Calculated properties

| Crystal | Space group | System | measured | Theory | Computed bandgap energy [eV] |
|---|---|---|---|---|---|
| TiPt2Se4Te2 | P-3m1 | [11-20] axis strained uniaxially by +2% | - | r2SCAN+D3(BJ) | 0.0 |
| CsMgBr3 | P63/mmc | - | - | HSE06 hybrid DFT | 5.3 |
| BaGeAs2O8 | C2/m | ε_biax = -0.5% in the (001) plane | - | DFT (PBEsol) | 3.1 |
| Rb2PtF4Cl2 | I4/mmm | at the lattice parameters of Cs2PtF4Cl2 | - | DD-RSH-CAM | 6.4 |
| titanium(IV) telluride | P63/mmc | - | TiTe2 (P-3m1): band gap 0 eV (metallic, no gap) | HSE06 hybrid DFT | 0.0 |
| rocksalt zinc(II) oxide | Fm-3m | uniaxial ε_[001] = +1%, ε_⊥ = 0 | unstrained ZnO (P63mc): band gap 3.37 eV (300 K) | DFT (PBEsol) | 0.7 |
| cubic double perovskite strontium aluminum tantalate | - | - | - | HSEsol | 5.1 |
| ScTaB4 | P6/mmm | at the lattice parameters of ScVB4 | - | HSE06 hybrid DFT | 0.0 |
| MgZnO2 | P4/nmm | [100] axis strained uniaxially by +3% | MgZnO2 (alloy, P63mc): band gap 4.5 eV (film) | HSE06 hybrid DFT | 3.8 |
| SrIn2Se4 | I422 | - | - | HSE06 hybrid DFT | 2.6 |
| GeSi7 | R3m | - | - | optB86b-vdW | 0.5 |
| PtCuS2 | Pmna | - | - | PBEsol+DMFT | 0.0 |